Crystal  Space group  System  measured  Method  Remark  Result
trigonal NbSiC2  P3m1  P3m1 order with 38% unlike pairs  -  PET-OMAD-S (machine-learned potential)  -  G_Hill 68.15 GPa; modulus of elasticity (Hill average) 183.1 GPa; elastic tensor component C11 318.5 GPa; elastic tensor component C12 106.2 GPa; elastic tensor component C13 137.9 GPa; elastic tensor component C33 356.7 GPa
GaAs  -  on the lattice of GaP  unstrained GaAs (F-43m): shear modulus 46.6 GPa, Young's modulus 124 GPa, C12 53.2 GPa; unstrained GaAs (zincblende, F-43m): C11 118.1 GPa (single crystal, pure), C44 59.9 GPa (300 K)  DFT-LDA  -  G_Hill 48.93 GPa; modulus of elasticity (Hill average) 129.6 GPa; elastic tensor component C11 165.3 GPa; elastic tensor component C12 101.3 GPa; elastic tensor component C44 65.03 GPa
TaNbN2  P-6m2  -  -  PET-MAD-S 1.6 (machine-learned potential)  -  G_Hill 219.3 GPa; modulus of elasticity (Hill average) 522.5 GPa; elastic tensor component C11 544.1 GPa; elastic tensor component C12 147.7 GPa; elastic tensor component C13 108.6 GPa; elastic tensor component C33 731.9 GPa
zincblende HgSe  F-43m  -  shear modulus 14.8 GPa (isotropic average of measured elastic constants), C11 69 GPa (0 K, 10 MHz ultrasonic pulse-echo), C12 43.1 GPa (single crystal, 298 K), C44 22.7 GPa (zinc blende, 292 K, ultrasound)  SCAN  -  G_Hill 13.64 GPa; modulus of elasticity (Hill average) 37.56 GPa; elastic tensor component C11 60.68 GPa; elastic tensor component C12 45.90 GPa; elastic tensor component C44 20.55 GPa
monoclinic TiSn2SiO8  C2/m  -  -  MACE-MPA-0 (machine-learned potential)  -  G_Hill 109.6 GPa; modulus of elasticity (Hill average) 278.5 GPa; Hill-averaged Poisson ratio 0.270; isotropic aggregate V_P 7.870 km s⁻¹; transverse elastic wave velocity in the polycrystal 4.417 km s⁻¹; elastic Debye temperature θ_D 660.7 K
rhombohedral Mg2PCl  R3m  -  -  MACE-MPA-0 (machine-learned potential)  -  G_Hill 8.59 GPa; modulus of elasticity (Hill average) 23.57 GPa; elastic tensor component C11 63.17 GPa; elastic tensor component C12 40.54 GPa; elastic tensor component C13 13.59 GPa; elastic tensor component C33 37.41 GPa
orthorhombic Co2PdNi  Cmmm  -  -  MACE-MPA-0 (machine-learned potential)  -  G_Hill 105.1 GPa; modulus of elasticity (Hill average) 267.1 GPa; Hill-averaged Poisson ratio 0.271; isotropic aggregate V_P 5.905 km s⁻¹; transverse elastic wave velocity in the polycrystal 3.309 km s⁻¹; elastic Debye temperature θ_D 475.7 K
trigonal Ta5V5N12  P321  -  -  MACE-MPA-0 (machine-learned potential)  -  G_Hill 117.3 GPa; modulus of elasticity (Hill average) 297.6 GPa; elastic tensor component C11 415.0 GPa; elastic tensor component C12 160.8 GPa; elastic tensor component C13 115.4 GPa; elastic tensor component C33 336.4 GPa
tetragonal ZrGeO4  P4/nbm  -  -  SevenNet-0 (machine-learned potential)  -  G_Hill 70.33 GPa; modulus of elasticity (Hill average) 191.0 GPa; Hill-averaged Poisson ratio 0.357; isotropic aggregate V_P 7.348 km s⁻¹; transverse elastic wave velocity in the polycrystal 3.460 km s⁻¹; elastic Debye temperature θ_D 525.6 K
CdTe  -  -  shear modulus 14 GPa (polycrystal, 298 K), Young's modulus 37 GPa (zincblende), C11 53.5 GPa (cubic), C12 36.5 GPa (cubic, single crystal, 300 K, ultrasonic or resonance frequency), C44 20.18 GPa (single crystal, 300 K), Poisson's ratio 0.4  PET-OMat-S (machine-learned potential)  -  G_Hill 12.74 GPa; modulus of elasticity (Hill average) 33.99 GPa; elastic tensor component C11 44.14 GPa; elastic tensor component C12 29.20 GPa; elastic tensor component C44 18.21 GPa; Hill-averaged Poisson ratio 0.334
2H-InAs  -  -  InAs (F-43m): shear modulus 29.5 GPa (isotropic average of measured elastic constants), Young's modulus 74 GPa  DFT (PBE)  -  G_Hill 24.86 GPa; modulus of elasticity (Hill average) 63.87 GPa; elastic tensor component C11 85.44 GPa; elastic tensor component C12 36.15 GPa; elastic tensor component C13 25.75 GPa; elastic tensor component C33 99.33 GPa
Mg3CdZn2Se6  P3m1  -  -  MACE-MPA-0 (machine-learned potential)  -  G_Hill 18.38 GPa; modulus of elasticity (Hill average) 48.88 GPa; elastic tensor component C11 77.91 GPa; elastic tensor component C12 35.63 GPa; elastic tensor component C13 29.33 GPa; elastic tensor component C33 85.28 GPa
orthorhombic CoPtPdAg  Pmmm  -  -  PET-OMat-S (machine-learned potential)  -  G_Hill 54.91 GPa; modulus of elasticity (Hill average) 146.4 GPa; Hill-averaged Poisson ratio 0.334; isotropic aggregate V_P 4.125 km s⁻¹; transverse elastic wave velocity in the polycrystal 2.062 km s⁻¹; elastic Debye temperature θ_D 278.9 K
monoclinic Bi2CTe  Cm  -  -  SevenNet-l3i5 (machine-learned potential)  -  G_Hill 23.12 GPa; modulus of elasticity (Hill average) 59.91 GPa; Hill-averaged Poisson ratio 0.295; isotropic aggregate V_P 2.931 km s⁻¹; transverse elastic wave velocity in the polycrystal 1.579 km s⁻¹; elastic Debye temperature θ_D 179.6 K
In2AlNAs2  P3m1  -  -  PET-MAD-S 1.6 (machine-learned potential)  -  G_Hill 34.26 GPa; modulus of elasticity (Hill average) 89.26 GPa; elastic tensor component C11 123.4 GPa; elastic tensor component C12 48.51 GPa; elastic tensor component C13 44.70 GPa; elastic tensor component C33 158.7 GPa
tetragonal VTi2MoSi8  P4/mmm  -  -  PET-OMat-S (machine-learned potential)  -  G_Hill 87.96 GPa; modulus of elasticity (Hill average) 221.7 GPa; elastic tensor component C11 203.6 GPa; elastic tensor component C12 166.2 GPa; elastic tensor component C13 90.79 GPa; elastic tensor component C33 285.6 GPa
trigonal Ga4TeSeS2  P3m1  -  -  MACE-MPA-0+D3(BJ) (machine-learned potential)  -  G_Hill 15.15 GPa; modulus of elasticity (Hill average) 38.57 GPa; elastic tensor component C11 70.53 GPa; elastic tensor component C12 22.88 GPa; elastic tensor component C13 15.68 GPa; elastic tensor component C33 30.15 GPa
tetragonal Sr2NbTiO6  P4/mmm  -  -  SevenNet-l3i5 (machine-learned potential)  -  G_Hill 81.06 GPa; modulus of elasticity (Hill average) 208.6 GPa; elastic tensor component C11 308.7 GPa; elastic tensor component C12 95.09 GPa; elastic tensor component C13 91.64 GPa; elastic tensor component C33 294.2 GPa
beta-Co  -  -  Young's modulus 199.7 GPa (β (fcc), 298 K), C11 225 GPa (298 K), C12 160 GPa (298 K), C44 92 GPa (298 K); Co (P63/mmc): shear modulus 77.47 GPa (polycrystal, averaged literature data, extrapolated to 0 K with empirical linear temperature law)  EAM (force field)  -  G_Hill 59.92 GPa; modulus of elasticity (Hill average) 161.4 GPa; elastic tensor component C11 213.5 GPa; elastic tensor component C12 157.4 GPa; elastic tensor component C44 99.07 GPa
hexagonal Zr3Si3N8  P-6  -  -  PET-OMAD-S+D3(BJ) (machine-learned potential)  -  G_Hill 17.74 GPa; modulus of elasticity (Hill average) 49.19 GPa; elastic tensor component C11 78.75 GPa; elastic tensor component C12 69.94 GPa; elastic tensor component C13 27.58 GPa; elastic tensor component C33 286.4 GPa
trigonal Sr3In3Si2TaO14  P321  -  -  SevenNet-l3i5+D3(BJ) (machine-learned potential)  doubtful: the cell is unstable against strain in DFT  G_Hill 10.23 GPa; modulus of elasticity (Hill average) 29.61 GPa; elastic tensor component C11 121.5 GPa; elastic tensor component C12 81.88 GPa; elastic tensor component C13 66.67 GPa; elastic tensor component C33 178.2 GPa
Sn3Ge3N8  R-3m  -  -  DFT (PBE)  -  G_Hill 121.7 GPa; modulus of elasticity (Hill average) 297.0 GPa; elastic tensor component C11 353.0 GPa; elastic tensor component C12 91.72 GPa; elastic tensor component C13 76.71 GPa
cubic MgPd  Pm-3m  on the lattice of MgAg  -  SevenNet-0 (machine-learned potential)  -  G_Hill 14.63 GPa; modulus of elasticity (Hill average) 39.93 GPa; elastic tensor component C11 62.30 GPa; elastic tensor component C12 42.50 GPa; elastic tensor component C44 19.02 GPa
cubic Ca6SnBiN2  Fm-3m  -  -  PET-OMat-S (machine-learned potential)  -  G_Hill 42.29 GPa; modulus of elasticity (Hill average) 101.2 GPa; elastic tensor component C11 104.8 GPa; elastic tensor component C12 30.81 GPa; elastic tensor component C44 46.23 GPa; Hill-averaged Poisson ratio 0.196